Calculated properties

With r²SCAN, we obtain for the (110) facet of Pt₈Ti [I4/mmm] a surface energy of 1.9 J/m².

With the Boltzmann equation for a metal (on r2SCAN's electron-phonon coupling, with PBEsol's spin-orbit correction), we obtain for Zr3Ta2C5 [R-3m] a mean free path of electrons at 300 K in r2SCAN, with any correction for spin-orbit coupling of 6.1 nm, a phonon-limited resistivity at 300 K in r2SCAN, with any correction for spin-orbit coupling of 23.66 μΩ cm, a resistivity at 300 K of a square wire 8 nm wide in r2SCAN, with any correction for spin-orbit coupling of 43.0 μΩ cm, a Drude lifetime of the electrons at 300 K of 7.88 fs, a ratio of the highest to the lowest resistivity by direction in r2SCAN, with any correction for spin-orbit coupling of 1.05 and a phonon-limited resistivity at 300 K along the best direction in r2SCAN, with any correction for spin-orbit coupling of 22.97 μΩ cm.

With G0W0@r2SCAN, we obtain for Pd₃Ti₂ [Cmcm] a lifetime of electrons at 2 eV by G0W0 of 2.24 fs, an inelastic mean free path of electrons at 2 eV by G0W0 of 0.4 nm, an inelastic mean free path of electrons at 5 eV by G0W0 of 0.8 nm, a lifetime of holes at 2 eV by G0W0 of 8.3 fs and an inelastic mean free path of holes at 2 eV by G0W0 of 1.8 nm.

Calculations on fluorite CdF₂ with r2SCAN+rVV10 yield an energy of formation of -2.5 eV per atom. In experiments on it, the formation enthalpy is -700 kJ/mol (298 K, thermochemical tables).

With the spin-polarised Bethe-Salpeter equation (on G0W0's levels from HSE06), we obtain for double perovskite Ba₂NiO₆W an energy of the lowest d-d exciton by the Bethe-Salpeter equation of 1.14 eV.

Calculations on ScGeSi [Cmcm] with r²SCAN yield a share of the positive part of the expansion at 300 K that modes with a negative Grüneisen parameter cancel, by r2SCAN of 0.00 % and a mean linear thermal expansion at 300 K in the full quasi-harmonic approximation by r2SCAN of 14.3 10⁻⁶/K.

Calculations on CuV2(PO4)3 [C2] with r2SCAN+U yield a strength of the strongest infrared line of 4783 km/mol per formula unit, a strength per volume of all the infrared lines of 156.05 km/mol per Å³, a share of the strongest infrared line in the strength of all of 14 % and a highest vibration at Γ, without the longitudinal shift of 1167 cm⁻¹.

Calculations on AgZn2InS4 [I-4] with HSE yield a least vertical distance from the electrons' band to the next, near its edge, in HSE06, up to 5 eV of 1.79 eV.